Computed values

SevenNet-l3i5+D3(BJ) (machine-learned potential) gives indium monoselenide (InSe) (R3m, No. 160) a heat of formation of -0.49 eV per atom. Experiment gives InSe (R3m) a formation enthalpy of -118 kJ/mol, or -0.6115 eV/atom (rhombohedral, 298 K).

PET-MAD-S 1.6 (machine-learned potential) gives TiNbCN (P4/mmm, No. 123) a heat of formation of -1.27 eV per atom.

LDA predicts that W3Ta3B2P2 (Amm2) (remark: doubtful: it includes the strain energy of another functional's geometry) has a heat of formation of -0.46 eV per atom.

PW91 gives cubic gallium antimonide (remark: doubtful: it includes the strain energy of another functional's geometry) a heat of formation of -0.16 eV per atom. When it is measured, the formation enthalpy is -41.9 kJ/mol.

PET-OMAD-S (machine-learned potential) predicts that TiSn₃S₄Se₄ (C2/m, No. 12) has a heat of formation of -0.57 eV per atom.

RPBE gives SnSi₃ (P2₁/m, No. 11) (remark: doubtful: it includes the strain energy of another functional's geometry) a heat of formation of 0.19 eV per atom.

PET-OMat-S (machine-learned potential) gives CuNiAl (I4mm, No. 107) a heat of formation of -0.35 eV per atom.

PBE predicts that LiZn (Pm-3m, No. 221) (remark: doubtful: it includes the strain energy of another functional's geometry) has a heat of formation of -0.15 eV per atom.

PW91 gives PtAs2 (P-3m1) (remark: doubtful: it includes the strain energy of another functional's geometry) a heat of formation of -0.19 eV per atom. When PtAs2 (Pa-3) is measured, the formation enthalpy is -175.7 kJ/mol (powder, 298 K, torsion effusion decomposition pressures).

SevenNet-0+D3(BJ) (machine-learned potential) gives a two-dimensional structure of Al₂PCl (Pmn2₁, No. 31) (1 layer) a heat of formation of -0.55 eV per atom.

r2SCAN gives HfTi₂VO₈ (P-1, No. 2) (remark: doubtful: it includes the strain energy of another functional's geometry) a heat of formation of -3.21 eV per atom.

optB88-vdW predicts that LaScTa₂O₈ (Cm, No. 8) has a heat of formation of -3.58 eV per atom.

PW91 gives ZnSnAsSb (R3m, No. 160) (remark: doubtful: it includes the strain energy of another functional's geometry) a heat of formation of -0.02 eV per atom.

PBEsol gives dititanium nitride (Ti₂N) (R-3m, No. 166) a heat of formation of -1.41 eV per atom. As measured, Ti2N (P42/mnm) has a formation enthalpy of -397.4 kJ/mol (handbook value quoted as experimental).

PET-OMat-S (machine-learned potential) gives MoReNi₄ (C2/m, No. 12) a heat of formation of -0.06 eV per atom.

PBE+D3(BJ) gives 2H-tantalum disulfide a heat of formation of -1.19 eV per atom. In the lab, it shows a formation enthalpy of -354 kJ/mol (powder, Kubaschewski's thermochemical tables).

PBE gives CsKAgGaF6 (F-43m) a heat of formation of -2.42 eV per atom.

LAK predicts that SnPbSi4C5Ge (Cm) (remark: doubtful: it includes the strain energy of another functional's geometry) has a heat of formation of 0.47 eV per atom.

LDA gives WMoTe4 (Pmn21) (remark: doubtful: it includes the strain energy of another functional's geometry) a heat of formation of -0.19 eV per atom.

PBEsol gives Hf3Zr3Al2N2 (Amm2) a heat of formation of -1.07 eV per atom.

PBEsol gives Zn₃CdTeSe₃ (R3m, No. 160) a heat of formation of -0.56 eV per atom.

PET-OMAD-S (machine-learned potential) predicts that Nb₂Cd₃Sb₃P (R3m, No. 160) has a heat of formation of 0.13 eV per atom.

PBEsol+D3(BJ) predicts that La₂OSe₂ (P2₁/c, No. 14) (remark: doubtful: it includes the strain energy of another functional's geometry) has a heat of formation of -2.60 eV per atom.

PBE gives a two-dimensional structure of NbWTe₃S (remark: doubtful: it includes the strain energy of another functional's geometry) a heat of formation of -0.36 eV per atom.